First-principles data

Calculations on beta-elemental tin in I41/amd ((100) biaxial strain, ε = +1.6%) with hybrid DFT (HSE06) (remark: without LO-TO splitting) yield a top zone-centre optical mode of 130 1/cm. When Sn (β-Sn, I41/amd) is measured, the highest zone-centre phonon is 126.6 cm⁻¹ (Γ5 mode, zero-pressure value of fit to pressure data, Raman spectroscopy).

With DFT (r2SCAN), we obtain for ordered PtS0.5Se0.5 in P-4m2 ([110] axis strained uniaxially by -1%) (remark: without LO-TO splitting) a top zone-centre optical mode of 427 1/cm.

Calculations on wurtzite gallium monoarsenide in P63mc (strained +4.5% in shear between [0001] and [11-20]) with HISS (remark: without LO-TO splitting) yield a top zone-centre optical mode of 280 1/cm. When GaAs (P63mc) is measured, the highest zone-centre phonon is 267 cm⁻¹ (nanostructure, Raman scattering at room temperature).

Calculations on ordered GeS0.2Se0.6Te0.2 in R3m ((0001) biaxial strain, ε = -1%) with DFT-PBEsol (remark: doubtful: it relaxed to a cell whose proportions differ from the given one's by over 8%; without LO-TO splitting) yield a top zone-centre optical mode of 240 1/cm.

With r2SCAN+D3(BJ), we obtain for strontium zincate (SrZnO2) in P3121 (remark: without LO-TO splitting) a top zone-centre optical mode of 652 1/cm.

Calculations on L12 MnNi3 ([001] axis strained uniaxially by -1%) with PET-OMat-S (machine-learned potential) (remark: without LO-TO splitting) yield a top zone-centre optical mode of 290 1/cm.

With DFT (r2SCAN), we obtain for TaAs2 in P6422 (remark: without LO-TO splitting) a top zone-centre optical mode of 209 1/cm. As measured, TaAs2 (C2/m) has a highest zone-centre phonon of 286 cm⁻¹ (by Raman scattering, on a single crystal).

Calculations on Ru3Al5 in P2/m with DFT-PBEsol (remark: without LO-TO splitting) yield a top zone-centre optical mode of 403 1/cm.

Calculations on boron monophosphide (BP) in P-6m2 ([1-100] axis strained uniaxially by -2%) with r2SCAN+rVV10 (remark: without LO-TO splitting) yield a top zone-centre optical mode of 1020 1/cm. In the lab, unstrained BP (zinc blende, F-43m) shows a highest zone-centre phonon of 794 cm⁻¹ (300 K, Raman scattering).

Calculations on Mo2N in R-3m (at 4 GPa) with MACE-MPA-0 (machine-learned potential) (remark: without LO-TO splitting) yield a top zone-centre optical mode of 511 1/cm.

With DFT-PBEsol, we obtain for TaNb2Au6In3 in Cmmm (remark: without LO-TO splitting) a top zone-centre optical mode of 191 1/cm.

With DFT (r2SCAN), we obtain for MgAs2O6 in C2/m (remark: without LO-TO splitting) a top zone-centre optical mode of 969 1/cm.

With DFT (r2SCAN), we obtain for ordered Cs1.5Rb0.5PdTe2 in C2 (remark: without LO-TO splitting) a top zone-centre optical mode of 189 1/cm.

Calculations on TaMnIrAl in F-43m ([111] axis strained uniaxially by -0.75%) with DFT-PBEsol (remark: without LO-TO splitting) yield a top zone-centre optical mode of 327 1/cm.

With DFT (r2SCAN), we obtain for Pt2Si in I4/mmm (-1% uniaxial strain along [001]) (remark: without LO-TO splitting) a top zone-centre optical mode of 336 1/cm.

Calculations on As2Te5 in Fdd2 with DFT-PBEsol (remark: without LO-TO splitting) yield a top zone-centre optical mode of 211 1/cm.